Simulation summary

PBEsol+SOC predicts that hexagonal triuranium octaoxide has a net spin moment of 0.13 μB/atom.

r²SCAN predicts that rhombohedral VTiSc2O6 (#146) (remark: not the ground state) has a net spin moment of 0.30 μB/atom.

TM predicts that trigonal MoV2O6 (#162) has a net spin moment of 0.44 μB/atom.

GGA-PBEsol predicts that rhombohedral FeMn3Hf2 (#166) (+1.5% isotropic strain within the (10-10) plane) has a net spin moment of 0.53 μB/atom.

BEEF-vdW predicts that tetragonal PtMnP (#129) has a net spin moment of 0.70 μB/atom.

r²SCAN gives cubic IrFe4Ti (#216) (↑↑↓↓ spin order) a net spin moment of 0.00 μB/atom.

vdW-DF2 predicts that Fe3CuPtNi7 (Pmmm) has a net spin moment of 1.12 μB/atom.

LAK gives Os2Fe4GaSn (Amm2) a net spin moment of 1.61 μB/atom.

r²SCAN predicts that rhombohedral manganese(III) sulfide (Mn2S3) (#167) (under an applied pressure of 3 GPa) has a net spin moment of 0.00 μB/atom.

r²SCAN gives orthorhombic Zn2Co3B2 (#65) a net spin moment of 0.46 μB/atom.

LDA+U predicts that cubic thallium manganese fluoride (TlMnF3) (#221) (+2% strain along the [001] axis, no transverse cell relaxation) has a net spin moment of 0.00 μB/atom.

r2SCAN+SOC predicts that NbMnPtAl (F-43m) has a net spin moment of 0.69 μB/atom.

GGA-PBEsol predicts that triclinic V3Se4 (#2) (+1.5% strain along the [001] axis, no transverse cell relaxation) has a net spin moment of 0.00 μB/atom.

LDA gives monoclinic PdCo4Fe3 (#6) a net spin moment of 1.85 μB/atom.

WC gives trigonal Pt2Co3 (#164) (+1.5% isotropic strain within the (0001) plane) a net spin moment of 1.10 μB/atom.

TASK predicts that rhombohedral W2NiLa2Sr2O12 (#166) has a net spin moment of 0.11 μB/atom. Experimentally, W2NiLa2Sr2O12 (R-3) has a saturation moment per atom of 0.1016 μB (powder, 2 K, SQUID saturation magnetization).